Simulation summary

PBE+D3(BJ) run on calcite lutetium borate finished: CBM effective mass = 0.47 m_e
GGA-PBE run on monoclinic Fe2Pt2PdNi (space group Cm), uniaxial [100] strain of +3.6%, laterally clamped finished: calculated band gap Eg = 0.00 eV
GGA-PBEsol run on hexagonal VNbC2 (space group P-6m2) finished: bulk elastic modulus = 249 GPa
r²SCAN run on monoclinic ordered In0.5Ga0.5As (space group Cm) finished: V/N = 25.6 Å³/atom
r²SCAN run on orthorhombic ordered In0.5Al0.5N (space group Pna21) finished: total-energy difference E − E_Cm = -72.57 meV atom⁻¹
GGA-PBE run on monoclinic In2Ga4PAs5 (space group Pm), +0.8% (001) biaxial strain finished: maximum distance from As to its first-shell neighbors = 2.681 Å, out-of-plane strain normal to (001) = -0.430 %
EAM (force field) run on NiAl (space group R-3m), +1.6% biaxial strain in the (0001) plane, other dimensions held finished: E_strained − E_unstrained = 6.604 meV atom⁻¹, average in-plane stress (σxx + σyy)/2 (tensile > 0) = 5.111 GPa
WC run on rhombohedral CuAl (space group R-3m) finished: V/N = 13.4 Å³/atom [measured: CuAl (C2/m): volume = 14.03 Å³/atom (diffraction)]
SevenNet-l3i5 (machine-learned potential) run on tetragonal Pb3ZrTi2O9 (space group P4mm), ε_[110] = +2%, uniaxial finished: E_strained − E_unstrained = 1.821 meV atom⁻¹, uniaxial stress σ (positive in tension) = 1.903 GPa
HSE run on AgCuS (space group Cmcm), +3% biaxial strain in the (001) plane finished: calculated direct gap Eg,dir = 1.210 eV [measured: unstrained AgCuS (room-temperature orthorhombic (beta), Cmc21): band gap = 0.9 eV (optical diffuse reflectance)]
GGA-PBEsol run on tetragonal RbLaAu4O8 (space group I-4), -3.6% (001) biaxial strain (remark: doubtful: the k-points may have missed a band edge, or a crossing of bands) finished: CBM effective mass = 1.21 m_e
GGA-PBEsol run on tetragonal NiAg2Al3 (space group P4/mmm), +1.5% (001) biaxial strain finished: density of states N(E) averaged over approximately EF ± 0.2 eV = 0.219 states/eV per atom, E_strained − E_unstrained = 1.994 meV atom⁻¹, average in-plane stress (σxx + σyy)/2 (tensile > 0) = 1.450 GPa
PET-OMat-S (machine-learned potential) run on rhombohedral Hf2CN (space group R-3m) finished: V/N = 12.1 Å³/atom
GGA-PBEsol run on rhombohedral ordered Ga1.5Al0.5O3 (space group R3), ε_[11-20] = +2.4%, uniaxial finished: CBM effective mass = 0.27 m_e
GGA-PBE run on monoclinic Ir3Te5Se (space group Cm), -0.8% (010) biaxial strain finished: a = 19.75 Å, lattice parameter b = 4.041 Å, c-axis lattice parameter = 5.318 Å, density = 10.12 g/cc, mean NN distance = 2.612 Å, smallest first-neighbour distance of iridium = 2.558 Å
RPBE run on hexagonal Ta3AlC2 (space group P63/mmc), +3.6% (0001) biaxial strain finished: density of states N(E) averaged over approximately EF ± 0.4 eV = 0.337 states/eV per atom, E_strained − E_unstrained = 42.12 meV atom⁻¹, average in-plane stress (σxx + σyy)/2 (tensile > 0) = 12.30 GPa
GGA-PBEsol run on monoclinic Ag5CuSn2 (space group Pm), shear strain of +2.25% between the [001] and [010] directions finished: calculated band gap Eg = 0.00 eV
MACE-MPA-0 (machine-learned potential) run on cubic ordered Sr0.5Ba0.5NbO3 (space group Fm-3m) finished: isotropic shear modulus μ (Hill approximation) = 72.61 GPa, E_VRH = 189.6 GPa, stiffness matrix element C11 = 308.6 GPa, stiffness matrix element C12 = 89.49 GPa, stiffness matrix element C44 = 54.83 GPa, Hill-averaged Poisson ratio = 0.306
r²SCAN+D3(BJ) run on Bi2Sc4SeTe8 (space group Cm) finished: formation energy per atom = -1.05 eV atom⁻¹
PET-MAD-S 1.6 (machine-learned potential) run on orthorhombic ordered W0.25Mo0.75N (space group Fmm2), ε_[010] = -0.8%, uniaxial finished: V/N = 10.1 Å³/atom
r²SCAN run on tetragonal TiCr2O6 (space group P42/mnm) finished: largest local spin magnetic moment μ_spin = 2.270 μB
GGA-PBEsol run on monoclinic ordered PbZr0.6Ti0.4O3 (space group Cm), ε_[100] = +2%, uniaxial finished: maximum distance from Pb to its first-shell neighbors = 2.981 Å, average lateral strain = -0.813 %
GGA-PBEsol run on orthorhombic Cd2ZnSe3 (space group Imm2) finished: V/N = 26.1 Å³/atom
PBE+D3(BJ) run on tetragonal Ag5FI4 (space group I4/mmm) (remark: doubtful: it includes the strain energy of another functional's geometry) finished: formation energy per atom = -0.40 eV atom⁻¹
GGA-PBE run on monoclinic ordered NbAs0.5P0.5 (space group Pc) finished: smallest first-neighbour distance of phosphorus = 2.559 Å, maximum distance from P to its first-shell neighbors = 2.609 Å
GGA-PBE run on monoclinic SnCSi2O8 (space group C2), -2.25% (001) biaxial strain finished: a = 6.421 Å, lattice parameter b = 6.381 Å, c-axis lattice parameter = 7.222 Å, density = 3.534 g/cc, mean NN distance = 1.566 Å, smallest first-neighbour distance of silicon = 1.634 Å
GGA-PBE run on InGaTe3 (space group P63/mmc) (remark: doubtful) finished: isotropic shear modulus μ (Hill approximation) = 6.70 GPa, E_VRH = 18.99 GPa, stiffness matrix element C11 = 49.31 GPa, stiffness matrix element C12 = 46.82 GPa, stiffness matrix element C13 = 20.63 GPa, stiffness matrix element C33 = 73.00 GPa
r²SCAN+D3(BJ)-ATM run on hexagonal Ca2H3NO6 (space group P-62m) finished: lowest q = 0 optical phonon frequency ν_opt (minus sign if imaginary) = 88.05 cm⁻¹, one-third of the trace of the high-frequency dielectric tensor = 2.846, directionally averaged long-wavelength refractive index = 1.687, birefringence n∥ − n⊥ relative to the optic axis = -0.106
GGA-PBE run on ZrSiO4 (space group F-43m) (remark: doubtful) finished: directionally averaged hole effective mass (harmonic mean) = 2.117 m_e
SCAN run on monoclinic Pb5SnS3Se3 (space group Cm) (remark: doubtful: the gap is so narrow that the bands may be inverted) finished: directionally averaged hole effective mass (harmonic mean) = 0.101 m_e
GGA-PBEsol run on tetragonal K2HF (space group P4/mmm) finished: static dielectric constant κ = 7.2
PET-OMat-S (machine-learned potential) run on monoclinic HfSnPt2S8 (space group C2/m) finished: lowest q = 0 optical phonon frequency ν_opt (minus sign if imaginary) = -55.66 cm⁻¹